Sr<sub>2</sub>Cu<sub>2</sub>O<sub>5</sub> [Pbam, no. 55] by r²SCAN => formation energy -1.77 eV per atom
LaIrSn [P-62m, no. 189] by r²SCAN => formation energy -0.88 eV per atom
enargite Cu<sub>3</sub>AsS<sub>4</sub> by HSE => formation energy -0.30 eV per atom; vs experimental value: formation enthalpy -179 kJ/mol (enargite, 298.15 K)
YMoF<sub>6</sub> [R-3, no. 148] by r2SCAN+U => formation energy -3.60 eV per atom
PdAuTe<sub>4</sub> [P-3m1, no. 164] by r²SCAN => formation energy -0.18 eV per atom
Ge<sub>2</sub>Te<sub>3</sub> [R-3m, no. 166] by vdW-DF3-opt2 => formation energy -0.04 eV per atom
Pu<sub>2</sub>Cu<sub>17</sub> [R-3m, no. 166] by r²SCAN => formation energy -0.04 eV per atom
KGdS<sub>2</sub> [R-3m, no. 166] by r²SCAN => formation energy -2.15 eV per atom
CdTl<sub>2</sub>GePo<sub>4</sub> [I-42m, no. 121] by r2SCAN+rVV10 => formation energy -0.19 eV per atom
ScZn<sub>2</sub>Ge [P4/mmm, no. 123] by r²SCAN => formation energy -0.44 eV per atom
CaGa<sub>2</sub>Te<sub>4</sub> [I422, no. 97] by r²SCAN => formation energy -0.80 eV per atom
CsGdZnO<sub>3</sub> [Cmcm, no. 63] by r²SCAN => formation energy -2.40 eV per atom
Mg<sub>2</sub>CdSeS<sub>2</sub> [Cmc2<sub>1</sub>, no. 36] by r2SCAN+rVV10 => formation energy -1.32 eV per atom
BaVTeO<sub>6</sub> [P-31c, no. 163] by r²SCAN => formation energy -2.23 eV per atom
SrNi<sub>2</sub>Ge<sub>2</sub> [I4/mmm, no. 139], ISPIN = 1 by r²SCAN => formation energy -0.52 eV per atom
YPdAg [Cmcm, no. 63] by r2SCAN+rVV10 => formation energy -0.63 eV per atom
La4TaN5 [I4] by r²SCAN => formation energy -1.50 eV per atom
Hf8C3N2 [C2/m] by r²SCAN => formation energy -1.16 eV per atom
KGeON [Pca2<sub>1</sub>, no. 29] by r²SCAN => formation energy -1.17 eV per atom
CoFeO(PO4) [Pnma] by r2SCAN+U => formation energy -2.02 eV per atom
Er<sub>3</sub>GaS<sub>6</sub> [Cmc2<sub>1</sub>, no. 36] by r2SCAN+rVV10 => formation energy -2.03 eV per atom
Mn3GeC [Pm-3m] by r²SCAN => formation energy -0.10 eV per atom
spinel cadmium aluminate by r²SCAN => formation energy -2.71 eV per atom; vs experimental value: formation enthalpy -1917 kJ/mol (298 K, Kubaschewski's thermochemical tables)
BaCo<sub>2</sub>(PO<sub>4</sub>)<sub>2</sub>·H<sub>2</sub>O [C2, no. 5] by r2SCAN+U => formation energy -2.20 eV per atom
Ba<sub>2</sub>YCu<sub>2</sub>CoO<sub>7</sub> [Ima2, no. 46] by r²SCAN => formation energy -2.17 eV per atom
Ta<sub>2</sub>CoAl<sub>8</sub> [P4/mmm, no. 123] by r²SCAN => formation energy -0.26 eV per atom
pyrite-type MgSe<sub>2</sub> by HSE => formation energy -0.96 eV per atom
ScTi<sub>2</sub>Al<sub>5</sub> [P4/mmm, no. 123] by r²SCAN => formation energy -0.44 eV per atom
CuMn<sub>3</sub>Br<sub>8</sub> [C2/m, no. 12] by r2SCAN+U+rVV10 => formation energy -1.03 eV per atom
CuMg<sub>2</sub>InS<sub>4</sub> [I-42m, no. 121] by HSE => formation energy -1.10 eV per atom
Hf3Nb2Ga3 [P63/mcm] by r²SCAN => formation energy -0.54 eV per atom
CaSc<sub>2</sub>S<sub>4</sub> [Pnma, no. 62] by r2SCAN+rVV10 => formation energy -2.30 eV per atom